α-VIr in Cmmm, -1.5% uniaxial strain along [100] by SG4 (remark: doubtful: the average over energy may be far from the value at the Fermi level itself, and can even change the other way) → average DOS within approximately ±0.2 eV of the Fermi level 0.678 states/eV per atom
ScVO$_{2}$Br$_{2}$ in Pmm2 by HISS → highest spin moment of any atom 1.687 μ_B
NbTiMo2 in Imm2 by HSE12s → mean atomic volume 16.1 A^3/atom
InGa$_{4}$P$_{2}$As$_{3}$ in R3m by r²SCAN → formation enthalpy -0.44 eV per atom
SnZr$_{3}$STe$_{7}$ in P3m1, -1.2% isotropic strain within the (0001) plane by HSE → calculated VBM–CBM gap 0.00 eV
wurtzite cadmium sulfide in P6$_{3}$mc, -2.25% strain applied along the [1$\bar{1}$00] axis by HISS+SOC → mean atomic volume 24.9 A^3/atom; vs lab value: unstrained CdS (P63mc): volume = 25.12 Å³/atom (diffraction)
Mo$_{3}$Ag in P2/m by r2SCAN+SOC → average DOS within approximately ±0.2 eV of the Fermi level 0.729 states/eV per atom, avg. Fermi velocity v$_{F}$ 3.941 10⁵ m/s
aluminum in R$\bar{3}$m by HSE → mean atomic volume 23.4 A^3/atom; vs lab value: Al (Fm-3m): volume = 16.60 Å³/atom (diffraction)
NaLiCdO$_{2}$ in C2/m, +1.5% isotropic strain within the (001) plane by HSEsol → calculated lowest direct bandgap 2.414 eV, strain energy 2.382 meV/atom, mean in-plane stress (negative in compression) 1.985 GPa
In$_{2}$GaAsP$_{2}$ in Cm by GGA-PBEsol → lowest zone-centre optic mode frequency (negative when imaginary) 35.48 cm-1
NaLi2YP2 in P-3m1, on the lattice of NaLi2AcP2 by r²SCAN → avg. NN distance r$_{NN}$ 2.723 angstrom, mean Y-site bond distance (CN = 6) 3.017 angstrom
Mn$_{2}$FeSn in P4/mmm by GGA-PBEsol → formation enthalpy 0.12 eV per atom
La$_{2}$Cu in R$\bar{3}$m by LDA (remark: doubtful: it includes the strain energy of another functional's geometry) → formation enthalpy 0.14 eV per atom
BePb$_{3}$Sn$_{2}$Te$_{6}$ in C2/m by r²SCAN → mean Be-site bond distance (CN = 6) 2.905 angstrom
Ba$_{3}$ZnO$_{4}$ in R$\bar{3}$c by GGA-PBEsol → mean atomic volume 18.1 A^3/atom
NbWO5 in Amm2 by HSE → average DOS within approximately ±0.2 eV of the Fermi level 0.205 states/eV per atom
Sr$_{2}$IrBiO$_{6}$ in P$\bar{1}$ by r²SCAN (remark: not the ground state; doubtful) → lowest zone-centre optic mode frequency (negative when imaginary) 92.14 cm-1
LiAgIn$_{2}$S$_{4}$ in I$\bar{4}$, using the LiAgGa$_{2}$S$_{4}$ cell parameters by AM05 → calculated VBM–CBM gap 1.60 eV
HfNi$_{2}$Si$_{2}$ in I4/mmm, under 5 GPa pressure by LDA → calculated VBM–CBM gap 0.00 eV
PbCdSe$_{2}$ in R$\bar{3}$m by GW (G0W0@r2SCAN) → calculated VBM–CBM gap 0.96 eV
Au$_{2}$CrO$_{2}$ in P$\bar{3}$m1, under biaxial strain of +1% in the (0001) plane, other dimensions fixed by HSE (remark: without LO-TO splitting) → highest phonon wavenumber at q = 0 (without LO–TO splitting) 588 cm-1
Y$_{3}$PdAg$_{2}$ in P4/mmm, using the Sc$_{3}$PdAg$_{2}$ cell parameters by r2SCAN+D3(BJ)-ATM → calculated VBM–CBM gap 0.00 eV
BaIrNiAg in R3m by r2SCAN+rVV10 → average DOS within approximately ±0.2 eV of the Fermi level 0.623 states/eV per atom, avg. Fermi velocity v$_{F}$ 2.591 10⁵ m/s
VCu in Pm$\bar{3}$m by WC → average DOS within approximately ±0.2 eV of the Fermi level 1.080 states/eV per atom, avg. Fermi velocity v$_{F}$ 2.115 10⁵ m/s
MoTaS$_{2}$Se$_{2}$ in P$\bar{6}$m2 by r2SCAN+D3(BJ) → average DOS within approximately ±0.2 eV of the Fermi level 0.451 states/eV per atom, VRH shear modulus G 33.10 GPa, VRH-averaged elastic modulus E 82.54 GPa, single-crystal elastic constant C11 196.3 GPa, single-crystal elastic constant C12 54.83 GPa, single-crystal elastic constant C13 10.19 GPa
ReFeCo in P3m1 by GGA-PBEsol → calculated density 13.76 g/cm³, avg. NN distance r$_{NN}$ 2.493 angstrom, lattice constant a 2.607 angstrom, c 6.173 angstrom, mean Co-site bond distance (CN = 12) 2.563 angstrom
CaGaH$_{5}$ in P2$_{1}$, +1% isotropic strain within the (001) plane by HSE (remark: without LO-TO splitting) → highest phonon wavenumber at q = 0 (without LO–TO splitting) 1947 cm-1
2H-tungsten diselenide in P6$_{3}$/mmc, applied [11$\bar{2}$0]–[0001] shear of +1.5% by LDA → lowest zone-centre optic mode frequency (negative when imaginary) 29.06 cm-1
B$_{2}$CSe in I$\bar{4}$2d by GGA-PBEsol (remark: without LO-TO splitting) → highest phonon wavenumber at q = 0 (without LO–TO splitting) 982 cm-1
Rb3KSe2 in P-4m2 by GGA-PBEsol → single-crystal elastic constant C13 10.12 GPa, single-crystal elastic constant C33 27.66 GPa, single-crystal elastic constant C44 6.30 GPa, Hill-averaged Poisson ratio 0.304, longitudinal wave speed c$_{L}$ in a polycrystal 2.875 km s⁻¹, transverse elastic wave velocity in the polycrystal 1.527 km s⁻¹
K3Cu3P2 in R-3m by HSE → lattice constant a 5.760 angstrom, c 19.96 angstrom, calculated density 3.213 g/cm³, avg. NN distance r$_{NN}$ 2.684 angstrom, minimum distance from K to its nearest neighbors 3.285 angstrom, first-shell K bond distance (max.) 3.785 angstrom; vs lab value: a = 5.72, c = 19.93 Å (diffraction)
Mo$_{5}$Pt$_{3}$ in Cmmm by HSE (remark: without LO-TO splitting) → highest phonon wavenumber at q = 0 (without LO–TO splitting) 243 cm-1